Calculations on perovskite ScCrO3 with r2SCAN+U yield a dω/dP of the highest-frequency phonon of 3.6 cm-1/GPa, a Grüneisen parameter γ_i of the highest-wavenumber mode of 1.06, a minimum mode Grüneisen parameter γ_min (ω ≥ 50 cm-1) of -0.5 and a bulk modulus (K) of 212 GPa.
Calculations on Ba3Lu4O9 (space group R32) with DFT (r2SCAN) yield a dω/dP of the highest-frequency phonon of 7.7 cm-1/GPa, a Grüneisen parameter γ_i of the highest-wavenumber mode of 1.31, a minimum mode Grüneisen parameter γ_min (ω ≥ 50 cm-1) of 0.43 and a bulk modulus (K) of 118 GPa.
Calculations on PbTi2O6 (space group #12) with DFT (r2SCAN) yield a dω/dP of the highest-frequency phonon of 6.3 cm-1/GPa, a Grüneisen parameter γ_i of the highest-wavenumber mode of 1.38, a minimum mode Grüneisen parameter γ_min (ω ≥ 50 cm-1) of -1.13 and a bulk modulus (K) of 158 GPa.
With r2SCAN+rVV10, we obtain for ordered In0.25Ga0.75As (space group #215) a dω/dP of the highest-frequency phonon of 4.9 cm-1/GPa, a Grüneisen parameter γ_i of the highest-wavenumber mode of 1.35, a minimum mode Grüneisen parameter γ_min (ω ≥ 50 cm-1) of -1.5 and a bulk modulus (K) of 70 GPa.
Calculations on L12 TiAl3 (space group #221) with DFT (r2SCAN) yield a dω/dP of the highest-frequency phonon of 5.4 cm-1/GPa, a Grüneisen parameter γ_i of the highest-wavenumber mode of 1.72, a minimum mode Grüneisen parameter γ_min (ω ≥ 50 cm-1) of 1.54 and a bulk modulus (K) of 116 GPa. In the lab, TiAl3 (I4/mmm) shows a bulk modulus of 97 GPa (ultrasonic pulse echo).
Calculations on Mg2MoO4 (space group #91) with r2SCAN+U yield a dω/dP of the highest-frequency phonon of 4.3 cm-1/GPa, a Grüneisen parameter γ_i of the highest-wavenumber mode of 0.93, a minimum mode Grüneisen parameter γ_min (ω ≥ 50 cm-1) of -1.01 and a bulk modulus (K) of 151 GPa.
With r2SCAN+rVV10, we obtain for chalcopyrite In0.5Al0.5As (space group #122) a dω/dP of the highest-frequency phonon of 7.2 cm-1/GPa, a Grüneisen parameter γ_i of the highest-wavenumber mode of 1.38, a minimum mode Grüneisen parameter γ_min (ω ≥ 50 cm-1) of -1.5 and a bulk modulus (K) of 69 GPa.
With DFT (r2SCAN), we obtain for Cu2MgSnSe4 (space group #111) a dω/dP of the highest-frequency phonon of 8.5 cm-1/GPa, a Grüneisen parameter γ_i of the highest-wavenumber mode of 1.65, a minimum mode Grüneisen parameter γ_min (ω ≥ 50 cm-1) of -2.4 and a bulk modulus (K) of 60 GPa.
With r2SCAN+U, we obtain for InMoO4 (space group #65) a dω/dP of the highest-frequency phonon of 5.5 cm-1/GPa, a Grüneisen parameter γ_i of the highest-wavenumber mode of 1.42, a minimum mode Grüneisen parameter γ_min (ω ≥ 50 cm-1) of -6.5 and a bulk modulus (K) of 205 GPa.
Calculations on Ti6Pd7Al16 (space group Fm-3m) with DFT (r2SCAN) yield a dω/dP of the highest-frequency phonon of 4.4 cm-1/GPa, a Grüneisen parameter γ_i of the highest-wavenumber mode of 1.52, a minimum mode Grüneisen parameter γ_min (ω ≥ 50 cm-1) of 0.9 and a bulk modulus (K) of 137 GPa.
With DFT (r2SCAN), we obtain for ZrSnO4 (space group Cmmm) a dω/dP of the highest-frequency phonon of 5.8 cm-1/GPa, a Grüneisen parameter γ_i of the highest-wavenumber mode of 1.55, a minimum mode Grüneisen parameter γ_min (ω ≥ 50 cm-1) of -6.9 and a bulk modulus (K) of 206 GPa.
With DFT (r2SCAN), we obtain for Co21Ga2B6 (space group Fm-3m) a dω/dP of the highest-frequency phonon of 4.5 cm-1/GPa, a Grüneisen parameter γ_i of the highest-wavenumber mode of 1.85, a minimum mode Grüneisen parameter γ_min (ω ≥ 50 cm-1) of 0.85 and a bulk modulus (K) of 236 GPa.